Simulation summary

Lu1 Ni2 Sb2 Sc1(11-20) surface (space group R3m), 8.6 Å thick layer by PBEsol -> electron affinity 3.73 eV
Ga1 In1 Se2 (space group P-3m1), isolated sheet, layer number N = 1 by HSE06@PBE (remark: doubtful) -> electron affinity 4.14 eV
Al1 In1 P1 Sb1 (space group Cm) by PBE0 (remark: doubtful: it includes the strain energy of another functional's geometry) -> energy of mixing from In2PSb and Al2PSb in the Cm structure 12.19 meV/atom
paraelectric SbSI, Te_I defect, 1 in every 8 substituted by HSE06@PBE -> calculated widest gap near the Fermi level 1.161 eV, calculated gap between filled and empty levels 0.485 eV, net spin moment of the cell 1 μB, largest spin moment on one atom 0.295 μB; vs lab value: undoped SbSI (Pnma): band gap 1.9 eV (powder, room-temperature diffuse reflectance)
Al1 In3 P2 Sb2 (space group Fmm2) by PBEsol -> density 4.964 g/cm³, mean distance to the nearest neighbour 2.538 Å, lattice constant a 8.580 Å, lattice constant b 8.646 Å, lattice constant c 12.21 Å, mean distance from In to its 4 nearest neighbours 2.685 Å
1T-TaSe2 (space group P-3m1), sheet, 1 layer by optB88-vdW -> work function 4.89 eV; vs lab value: TaSe2 (P63/mmc): work function 5.5 eV (film, 4 layers, in-situ ultraviolet photoemission)
Ge1 N2 O1 Si1 (space group P21) by PBE -> mean distance from Ge to its 4 nearest neighbours 1.826 Å
NiFe (space group R-3m), (10-10) surface, 5.7 Å film by PBE -> density of states within about 0.2 eV of the Fermi level 1.126 states/eV per atom, spin polarisation near the Fermi level -71.41 %, largest spin moment on one atom 2.852 μB
Cu2 Li1 Na1 Se2 (space group P4mm) by LAK (remark: doubtful: it includes the strain energy of another functional's geometry) -> formation energy -0.70 eV per atom
InGa2Al2Sb5 (space group R3m) by PBE+D3 -> calculated band gap 0.00 eV
Si3GeSn2 (space group Imm2) by PET-OMat-S (machine-learned potential) -> lowest optical phonon at the zone centre (negative if imaginary) 47.48 cm⁻¹
Au1 Br1 (space group P42/ncm) by PBE+D3(BJ) -> lattice constant a 4.204 Å, lattice constant c 12.36 Å, density 8.421 g/cm³, mean spacing of the layers 6.178 Å; vs lab value: a = 4.296, c = 12.146 Å (diffraction); Au1 Br1 (phase not stated): density 7.9 g/cm³
Heusler FeCo2Ge(110) surface, 4.0 Å thick layer by PBEsol -> work function 4.73 eV
Cd1 Hg1 S2(11-20) surface (space group R3m), 8.4 Å thick layer by PBE0@PBE -> calculated smallest direct gap 2.616 eV
HfGe2SiO8 (space group Pmmm), In substituting for Ge (site 1 of 2), 1 in 6 by PBE (remark: doubtful) -> substitution energy 1.67 eV
Mo1 P1, slab model of the (10-10) surface, ca. 14 Å thick, outermost phosphorus exchanged for arsenic by BLYP -> work function 4.23 eV
In3P2As (space group Imm2), (100) surface, 4.2 Å film by HSE06@PBE -> calculated band gap 2.26 eV
α-SnO (space group P4/nmm), sheet, 2 layers by r²SCAN+rVV10 -> mean distance to the nearest neighbour 2.221 Å, height between the outermost atoms 7.180 Å, mean spacing of the layers 4.840 Å
Co2 Fe1 Ni5 (space group Pm) by PBE -> calculated band gap 0.00 eV
NbW2S3Se3 (space group Cm) by PBE+D3(BJ) -> lattice constant a 12.29 Å, lattice constant b 3.277 Å, lattice constant c 9.840 Å, density 7.767 g/cm³, mean distance to the nearest neighbour 2.452 Å, β of the conventional cell 121.1 °
Ge1 Hf1 N8 Si4 (space group Pm) by PBEsol -> calculated band gap 2.82 eV
InGaAsBi (space group R3m), (11-20) surface, 8.8 Å film by HSE06+D4 -> calculated smallest direct gap 1.098 eV
Ag3 Cd1(0001) surface (space group P63/mmc), 4.7 Å thick layer by PBEsol -> density of states within about 0.2 eV of the Fermi level 0.352 states/eV per atom
orthorhombic LaLuO3(001) surface, 5.8 Å thick layer by PBE+D3(BJ) -> electron affinity 1.82 eV